First-principles data

optB88-vdW predicts that BaPb$_3$ (space group R-3m) (+1.6% (0001) biaxial strain) has a theoretical band-gap energy of 0.00 eV. As measured, unstrained BaPb3 (R-3m) has a band gap of 0 eV (a metal, no gap).
r²SCAN predicts that Ba$_3$Ga$_4$Ge$_2$ (space group C2/m) has an atomic volume of 28.1 Å3/atom.
r²SCAN gives NbPt8 (space group I4/mmm) a N(E) within ~0.2 eV of E$_F$ of 0.850 states/eV per atom.
GGA-PBEsol gives Zn3Al2O6 (space group R3m) a lowest q = 0 optical phonon frequency ν$_{opt}$ (minus sign if imaginary) of 60.24 1/cm.
AM05 predicts that BiO$_6$Y$_3$ (space group R-3) (remark: doubtful) has a directionally averaged hole effective mass (harmonic mean) of 2.239 m0.
HSE06+D3 predicts that C$_{13}$H$_{10}$N$_4$O$_5$ (space group C2) (biaxially strained by +3% in the (010) plane, cell otherwise fixed) has a theoretical band-gap energy of 3.04 eV.
rev-vdW-DF2 predicts that HRbSe (space group P2$_1$/m) has an atomic volume of 28.6 Å3/atom.
rigid-ion Morse (force field) predicts that Ba$_3$O$_{24}$Sr$_5$Ti$_8$ (space group P4/mmm) (biaxially strained by +3% in the (110) plane, cell otherwise fixed) has an energy difference ΔE with respect to the unstrained lattice of 25.75 meV atom⁻¹ and an average of the two in-plane principal stresses (tension taken as positive) of 10.35 GPa.